Calculated properties

Calculations on hcp Cu (space group P63/mmc) with EAM (force field) yield a lowest zone-center optical phonon frequency (negative if imaginary) of 108.6 1/cm.
With LDA, we obtain for La₂AlRuS₆ (space group P4/mmm) a crystallographic density Dx of 5.163 g/cm³, a mean nearest-neighbour distance of 2.474 angstrom, an a-axis length of 4.555 angstrom, a c of 9.276 angstrom and an average distance from the S site to its 2 nearest neighbors of 2.291 angstrom.
With PBE, we obtain for CuCo (space group P6̄m2) a lowest zone-center optical phonon frequency (negative if imaginary) of 114.6 1/cm.
Calculations on CoF2 (space group P42/mnm) (-3.6% biaxial strain in the (001) plane) with HSE06 yield a calculated lowest direct band-gap energy E_dir of 4.965 eV and a maximum site-projected spin moment of 2.768 Bohr magnetons. Experimentally, unstrained CoF2 (rutile, P42/mnm) has an ordered moment of 2.57 μB (powder, for Co, neutron diffraction).
Calculations on Ba₂TiMnSb₄ (space group I4̄m2) with r2SCAN (remark: doubtful) yield a D(E) averaged from about 0.2 eV below to about 0.2 eV above EF of 0.458 states/eV per atom, a spin polarization ratio near the Fermi energy of -85.06 % and a maximum site-projected spin moment of 3.987 Bohr magnetons.
Calculations on Ba₂ZrSnSe₆ (space group P4/mmm) with SCAN (remark: doubtful: it includes the strain energy of another functional's geometry) yield a formation energy per atom of -1.37 eV/atom.
With r2SCAN, we obtain for NiPt (space group R-3m) (on the lattice of NiCu) a D(E) averaged from about 0.2 eV below to about 0.2 eV above EF of 0.653 states/eV per atom, an average band velocity magnitude at EF of 5.825 10⁵ m/s, a spin polarization ratio near the Fermi energy of -54.74 % and a maximum site-projected spin moment of 0.756 Bohr magnetons. As measured, unstrained Ni0.5Pt0.5 (alloy, Fm-3m) has an ordered moment of 0.28 μB (for Ni, magnetic diffuse neutron scattering).
With r2SCAN, we obtain for ZrTa₅C₆ (space group P3̄m1) (under biaxial strain of -3% in the (0001) plane) a calculated E_gap of 0.00 eV.
Calculations on InAl₂GaAs₃Sb (space group Cm) (Cm-type order, 54% pairs of dissimilar atoms) with PBEsol (remark: doubtful: it relaxed to a cell whose proportions differ from the given one's by over 8%) yield a mean atomic volume of 25.5 A^3/atom.
Calculations on a sheet of Bi4Se3Te3 with PBE (remark: without LO-TO splitting) yield a maximum zone-center phonon frequency (no LO-TO splitting) of 161 1/cm.
Calculations on HfS₂ (hafnium(IV) sulfide) (space group P3̄m1) (same cell size and shape as HfSe₂) with HSE06 yield a calculated E_gap of 2.27 eV. Experiment gives unstrained HfS2 (P-3m1) a band gap of 1.96 eV (indirect).
With LDA, we obtain for beta-trisilicon tetranitride (remark: without LO-TO splitting) a maximum zone-center phonon frequency (no LO-TO splitting) of 1054 1/cm. In the lab, it shows a highest zone-centre phonon of 1047 cm⁻¹ (Raman).
With LDA, we obtain for HfVS₄ (space group P3̄m1) (under biaxial strain of -3.6% in the (0001) plane) (remark: doubtful) a D(E) averaged from about 0.2 eV below to about 0.2 eV above EF of 0.506 states/eV per atom and a maximum site-projected spin moment of 0.308 Bohr magnetons.
With rev-vdW-DF2, we obtain for Ge3Si (space group P-4m2) (+2% uniaxial strain along [001], other dimensions held) (remark: without LO-TO splitting) a maximum zone-center phonon frequency (no LO-TO splitting) of 375 1/cm.
Calculations on 4H-carborundum (under biaxial strain of +0.5% in the (0001) plane) with PBE yield a directional harmonic mean hole mass ⟨1/mh*⟩⁻¹ of 0.612 m_e, an energy difference ΔE with respect to the unstrained lattice of 0.916 meV per atom and an average in-plane normal stress (+ tensile, − compressive) of 2.844 GPa. In the lab, unstrained SiC (4H, P63mc) shows a hole mass of 1 m_e (density-of-states).
Calculations on K₂PO₃F (dipotassium fluorophosphate) (space group Pnma) (uniaxial [100] strain of +2.4%) with r2SCAN yield an energy difference ΔE with respect to the unstrained lattice of 1.057 meV per atom and a uniaxial stress σ (positive in tension) of 1.078 GPa.